r2SCAN meta-GGA run on La2O3 [Pnma] finished: volume = 15.8 Å³ per atom [experimental value: La2O3 (Ia-3): volume 18.62 Å³/atom (diffraction)]
r2SCAN+D3(BJ) run on SiP [R3m] finished: volume = 20.3 Å³ per atom [experimental value: SiP (Cmc21): volume 20.64 Å³/atom (293 K, diffraction)]
HISS run on InY4Zn2Al [R-3m] finished: volume = 24.0 Å³ per atom
r2SCAN+D3(BJ) run on GeAsSe [Pnna] finished: volume = 25.7 Å³ per atom [experimental value: volume 24.94 Å³/atom (diffraction)]
MACE-MPA-0 (machine-learned potential) run on CoMn3Ni4 [P4/mmm] (remark: not the ground state) finished: volume = 11.7 Å³ per atom
DFT (PBEsol) run on K2AlH5 [P4/mmm] finished: volume = 15.0 Å³ per atom
PET-OMAD-S (machine-learned potential) run on CsRbBi2S4 [C2] finished: volume = 34.4 Å³ per atom
HSE06 hybrid DFT run on TaPt5 [C2/m], ε_biax = -1.5% in the (001) plane finished: volume = 15.2 Å³ per atom
r2SCAN meta-GGA run on B33 HfPt [Cmcm] finished: volume = 18.7 Å³ per atom [experimental value: HfPt (Pm-3m): volume 16.85 Å³/atom (diffraction)]
DFT-LDA run on TiRuNiAl [F-43m] finished: volume = 12.8 Å³ per atom
MACE-MPA-0 (machine-learned potential) run on YAu5 [P6/mmm] finished: volume = 20.9 Å³ per atom
r2SCAN+rVV10 run on NiRe2O8 [P-3m1], ε_biax = +2% in the (0001) plane finished: volume = 14.9 Å³ per atom
HSE06 hybrid DFT run on ZnWO4 [P2/c], -1% uniaxial strain along [010] finished: volume = 11.0 Å³ per atom [experimental value: unstrained ZnWO4 (P2/c): volume 11.03 Å³/atom (diffraction)]
PET-OMAD-S (machine-learned potential) run on RbCsPdC2 [P3m1] finished: volume = 27.0 Å³ per atom
PET-OMAD-S (machine-learned potential) run on Al2Te3 [I4_1md] finished: volume = 34.9 Å³ per atom
HSE06 hybrid DFT run on TaWGeSi3 [P4mm] finished: volume = 14.3 Å³ per atom
HSE06 hybrid DFT run on CuSnAsSe [R3m] finished: volume = 24.6 Å³ per atom
GFN1-xTB (tight binding) run on Si [Ia-3], +1.2% uniaxial strain along [111] finished: volume = 20.3 Å³ per atom [experimental value: unstrained Si (Ia-3): volume 18.26 Å³/atom (diffraction)]
HSE06 hybrid DFT run on ZrV3Ru4 [Im-3m] finished: volume = 14.5 Å³ per atom
rVV10 run on InAlSeS [P3m1] finished: volume = 26.1 Å³ per atom
r2SCAN meta-GGA run on SrIrCuZn [R3m] finished: volume = 21.2 Å³ per atom
r2SCAN meta-GGA run on CaCu2SiS4 [I-42m], uniaxial strain ∥ [100]: +1.6% finished: volume = 19.6 Å³ per atom
r2SCAN meta-GGA run on Zr3NbAg2 [P4/mmm] finished: volume = 20.3 Å³ per atom
BEEF-vdW run on GaAl3Sb3As [Pmm2], +1.5% biaxial strain in the (100) plane finished: volume = 29.5 Å³ per atom
BEEF-vdW run on ZnBiI [Cmcm] finished: volume = 40.5 Å³ per atom
DFT (PBEsol) run on Fe4Al3 [I4/mmm], +3% uniaxial strain along [001] finished: volume = 12.2 Å³ per atom
SCAN+rVV10 run on ScInSb2Te6 [R3m] finished: volume = 31.8 Å³ per atom
HSE06 hybrid DFT run on LiAgTe [F-43m] finished: volume = 24.0 Å³ per atom
DFT (PBEsol) run on InB2N2P [I-4m2] finished: volume = 10.7 Å³ per atom
r2SCAN meta-GGA run on TaIr [P4/mmm] finished: volume = 15.8 Å³ per atom [experimental value: TaIr (Pmma): volume 15.47 Å³/atom (diffraction)]
PET-OMat-S (machine-learned potential) run on TiSiC2 [P-4m2], at 3 GPa finished: volume = 11.8 Å³ per atom
HSE06 hybrid DFT run on MoTi8 [I4/mmm] finished: volume = 17.0 Å³ per atom